First-principles data

Crystal	Space group	Case	experimental value	Method	Remark	Result
C16H12N8Te2	P-1	-	-	SOGGA	doubtful: it includes the strain energy of another functional's geometry	formation energy per atom 0.13 eV/atom
V3Sr2O8	C2/m	-	-	DFT-PBEsol	-	net magnetization 0.23 μ_B/atom
Fe5Co2Pd	R3m	-	-	MACE-MPA-0 (machine-learned potential)	-	frequency of the lowest Γ-point optical mode (negative values denote imaginary frequencies) 113.6 cm-1
Ti3NiS6	R-3	+1.5% uniaxial strain along [1-100]	unstrained Ti3NiS6 (R-3): volume 16.95 Å³/atom (diffraction)	DFT (r2SCAN)	-	mean atomic volume 17.1 Å3/atom
MnSn2Se3S3	Cm	-	-	HISS	-	calculated E_gap 0.00 eV
YbTaO4 (ytterbium tantalate)	I41/amd	-	YbTaO4 (P2/c): volume 11.96 Å³/atom (diffraction)	DFT (r2SCAN)	-	mean atomic volume 14.0 Å3/atom
ordered Mg0.5Zn0.5O	I-42d	biaxially strained by +0.75% in the (001) plane	-	DFT-PBEsol	-	static relative permittivity 7.4
CdBaH4F8	F222	-	-	DFT-PBEsol	-	calculated lowest direct bandgap 5.672 eV
VZr2Hf3N6	P3m1	biaxially strained by +1% in the (0001) plane	-	HISS	-	N(E) within ~0.4 eV of EF 0.254 states/eV per atom; E_strained − E_unstrained 4.682 meV atom⁻¹; average in-plane stress (tensile positive) 6.252 GPa
Cu2Rh5Mn	I4/mmm	-	-	hybrid DFT (HSE06)	-	net magnetization 0.40 μ_B/atom
ordered ZrSnS3.5Se0.5	Cm	-	-	MACE-MPA-0 (machine-learned potential)	-	mean atomic volume 24.6 Å3/atom
SrReF6	R-3	-	-	PBEsol+SOC	-	net magnetization 0.36 μ_B/atom